Simulation summary

| formula | space group | system | theory | calculated electronic band gap [eV] | measured |
|---|---|---|---|---|---|
| ordered In0.125Ga0.875Se0.625S0.375 | P3m1 | at 1.5 GPa | PBEsol+D3 | 0.98 | - |
| GaCo3C | Pm-3m | - | AM05 | 0.00 | - |
| ordered MoSSe0.5Te0.5 | - | sheet | HSE06 | 1.90 | - |
| AuY4AsSe2 | P2/m | - | HSE06 | 0.00 | - |
| Sr2NiH4 | I4/mmm | - | PBEsol0 | 1.32 | - |
| lanthanum oxybromide (LaOBr) | P4/nmm | - | r2SCAN+D3(BJ) | 4.25 | band gap 5.35 eV (powder, diffuse reflectance) |
| AlLi3La2Ge4 | P-4m2 | on the lattice of La2Li3AlSn4 | PBEsol | 0.00 | - |
| Sc2Nb2O7 | Fd-3m | - | HSE06 | 0.00 | - |